DFT results

formula, space group, system, functional, result, measured
AlVSe2Te2, -, atomically thin sheet, HSEsol, net spin moment 0.18 μ_B/atom, -
Zn2SSe, P-4m2, -, r2SCAN+D3(BJ), atomic volume 20.6 Å3/atom, -
BaPbZr2O6, P4/mmm, uniaxial strain ε = +1.5% along [110], DFT-PBE, conduction-band effective mass 0.47 m_e, -
MnBi2Te4, -, "atomically thin sheet, in-plane ε_xx = ε_yy = -0.8%", DFT-HSE06, highest spin magnetic moment among all atomic sites 4.423 μB, -
Ba2Fe2OS2F2, I4/mmm, -, vdW-DF-C09, net spin moment 0.85 μ_B/atom, -
Fe2CoNi2, R-3m, (0001)-plane biaxial strain: -1.5%, MACE-MPA-0 (machine-learned potential), atomic volume 11.2 Å3/atom, -
mercury sulfide (HgS), P63mc, -, mBJ, directionally averaged hole effective mass (harmonic mean) 0.229 m_e, -
ScMn4Al8, I4/mmm, uniaxial strain ε = +1% along [100], DFT-PBEsol, atomic volume 14.1 Å3/atom, unstrained ScMn4Al8 (I4/mmm): volume 14.99 Å³/atom (diffraction)
zircon-type gadolinium vanadate, -, (110)-plane biaxial strain: +1%, DFT-PBE, highest spin magnetic moment among all atomic sites 6.778 μB; strain energy per atom 1.276 meV atom⁻¹; mean in-plane normal stress in the tension-positive convention 1.591 GPa, -
AuCd, P-6m2, -, revPBE, "elastic stiffness c33 157.2 GPa; elastic stiffness c44 36.72 GPa; ν (Hill average) 0.384; longitudinal acoustic velocity (polycrystalline average) 2.966 km s⁻¹; speed of sound (shear waves, polycrystal) 1.285 km s⁻¹; Debye temperature derived from elastic moduli 159.2 K", -
SnGe, P3m1, -, DFT-PBEsol, density of states N(E) averaged over approximately E_F ± 0.2 eV 0.119 states/eV per atom, -
GaAl2P2N, P3m1, -, DFT-PBE, formation energy per atom -0.56 eV/atom, -